First-principles data

Within SevenNet-l3i5 (machine-learned potential), MgZnO2 (P3m1) is found to have an energy relative to the C2 phase of -17.80 meV per atom. hexagonal ZrSiC2 (P6_3mc) was studied in SevenNet-0 (machine-learned potential), where its compression modulus equals 193 GPa. Within vdW-DF-cx, trigonal TaWTi2N4 (P3m1) (+1.6% [0001] uniaxial strain) is found to have a mean density of states in a window of roughly ±0.4 eV centred on EF of 0.399 states/eV per atom. Within GLLB-SC, Sn3SiO8 (Cmmm) (+1% uniaxial strain along [001]) is found to have an electron effective mass of 0.26 m0. monoclinic Sn2GeSiO8 (C2/m) was studied in LDA, where its electron effective mass equals 0.25 m0. Within PBE, WMoS4 (P-6m2) (+1% biaxial strain in the (0001) plane) is found to have a hole effective mass (harmonic mean over directions) of 0.642 m0. wurtzite ZnSe (P63mc) (+3% biaxial strain in the (0001) plane) was studied in PBE (remark: without LO-TO splitting), where its top zone-centre optical mode equals 201 cm⁻¹. In the lab, unstrained ZnSe (zinc blende, F-43m) shows a highest zone-centre phonon of 205 cm⁻¹ (powder, 300 K, Raman scattering). Within PBE+D3(BJ), trigonal TaNBr (P-3m1) (+4.5% (0001) biaxial strain) is found to have a strain perpendicular to the (0001) plane of -3.138 %. cubic HfO2 (Fm-3m) was studied in PBEsol (remark: doubtful), where its single-crystal elastic constant C11 equals 595.8 GPa, its single-crystal elastic constant C12 equals 110.4 GPa, its Voigt-Reuss-Hill Poisson ratio ν_VRH equals 0.307 and its longitudinal acoustic velocity (polycrystalline average) equals 6.261 km s⁻¹. In the lab, HfO2 (phase not stated) shows a Poisson's ratio of 0.25 (bulk value). orthorhombic MnCoPtNi (Imma) (-1% (001) biaxial strain) was studied in WC, where its mean density of states in a window of roughly ±0.2 eV centred on EF equals 1.242 states/eV per atom, its spin polarization near the Fermi level equals 18.92 % and its highest spin magnetic moment among all atomic sites equals 2.856 μB. An isolated sheet of Sb2Se3 (uniaxially strained by +4% along a shortest lattice vector, transverse dimensions unchanged) was studied in PET-MAD-S 1.6+D3(BJ) (machine-learned potential), where its E_strain equals 7.920 meV per atom and its σ2D (uniaxial, tensile positive) equals 1.589 N/m. Within PBE+U, orthorhombic La3CoPbO8 (Cmcm) is found to have a cell length a of 5.968 Å, a lattice parameter b of 17.96 Å and a lattice parameter c of 7.682 Å. Within TPSS, Ge2HfTiO6 (Fm-3m) (on the lattice of Sn2HfTiO6) is found to have a theoretical E_gap of 1.67 eV. Within PET-OMAD-S (machine-learned potential), monoclinic WMoGe2Si2 (Cm) is found to have a G_VRH of 146.9 GPa, an E_VRH of 351.4 GPa, a Voigt-Reuss-Hill Poisson ratio ν_VRH of 0.196, a longitudinal acoustic velocity (polycrystalline average) of 6.411 km s⁻¹, a transverse elastic wave velocity in the polycrystal of 3.941 km s⁻¹ and a Debye temperature derived from elastic moduli of 536.2 K. Within PW91, Ag2InGaTe4 (Ama2) is found to have a heat of formation of -0.20 eV per atom. TaVS5 (I4mm) was studied in PET-MAD-S 1.6 (machine-learned potential) (remark: without LO-TO splitting), where its top zone-centre optical mode equals 467 cm⁻¹. Within PBE, GaN (+2.4% (11-20) biaxial strain) (remark: doubtful) is found to have an average high-frequency dielectric constant of 6.314 and a polarization-averaged long-wavelength refractive index of 2.513. As measured, unstrained GaN (P63mc) has an electronic permittivity of 5.35. As measured, unstrained GaN (hexagonal, P63mc) has a refractive index of 2.4. A sheet of Ge4SeS7 was studied in WC, where its theoretical minimum direct energy gap equals 0.553 eV. InGaAl2AsSb3 (Pm) (-1% uniaxial strain along [010]) was studied in r2SCAN, where its cell volume per atom equals 28.7 Å^3/atom. tetragonal Sr2MgWSe6 (I4/m) was studied in vdW-DF-C09, where its heat of formation equals -1.11 eV per atom. Within LDA (VWN), orthorhombic Mn2PtGa (Pmmm) (+2% [010] uniaxial strain) is found to have a mean density of states in a window of roughly ±0.4 eV centred on EF of 0.907 states/eV per atom and a highest spin magnetic moment among all atomic sites of 2.880 μB. Within rev-vdW-DF2, monoclinic ordered W0.5Mo0.5O3 (P2_1/m) ([001] axis strained by -3%, remaining dimensions unchanged) is found to have a hole effective mass (harmonic mean over directions) of 1.760 m0, an E_strain of 1.911 meV per atom and a uniaxial tensile stress (negative in compression) of -1.195 GPa. Within SevenNet-0 (machine-learned potential), cubic ZrNbF6 (Fm-3m) is found to have a single-crystal elastic constant C11 of 235.5 GPa, a single-crystal elastic constant C12 of 31.46 GPa and a single-crystal elastic constant C44 of -23.67 GPa. In4AlAs5 (R3m) (+3% shear strain between [0001] and [1-100]) was studied in PET-OMAD-S+D3(BJ) (machine-learned potential), where its E_strain equals 1.671 meV per atom and its σ_shear equals 0.664 GPa. Within PET-OMat-S (machine-learned potential), orthorhombic Cu2ZnSiS4 is found to have a heat of formation of -0.56 eV per atom. Within revPBE, CrMnO4 (Cmmm) is found to have a net magnetization of 0.16 μB/atom. In experiments on Mn0.5Cr0.5O2 (alloy, orthorhombically distorted rutile, CaCl2 type, Pnnm), the saturation moment per atom is 0.107 μB. monoclinic ZrTa4C5 (C2/m) (+2.4% (001) biaxial strain) was studied in r2SCAN, where its maximum first-shell Zr–neighbour separation r_max equals 2.349 Å and its strain perpendicular to the (001) plane equals -1.174 %. Within r²SCAN+rVV10, GaSb is found to have a cell volume per atom of 28.5 Å^3/atom. Within GLLB-SC, Zr2TiGeO8 (Cm) (-3.6% biaxial strain in the (010) plane, other dimensions held) is found to have a theoretical E_gap of 5.59 eV. TlI (F-43m) was studied in CHGNet 0.3.0 (machine-learned potential), where its cell volume per atom equals 59.3 Å^3/atom. As measured, TlI (Pm-3m) has a volume of 36.99 Å³/atom (diffraction). Within r2SCAN, orthorhombic HgBe3S2Se2 (Pmm2) (+1% (010) biaxial strain) is found to have a cell length a of 3.688 Å, a lattice parameter b of 3.663 Å, a lattice parameter c of 11.02 Å, a ρ_calc of 5.016 g cm⁻³, an average nearest-neighbor distance of 2.236 Å and a min. Be–1NN distance of 2.154 Å. WC-type WN was studied in vdW-DF-cx, where its mean density of states in a window of roughly ±0.2 eV centred on EF equals 0.501 states/eV per atom, its average band velocity magnitude at EF equals 7.220 10⁵ m/s and its E − E(NiAs-type) equals 104.3 meV per atom.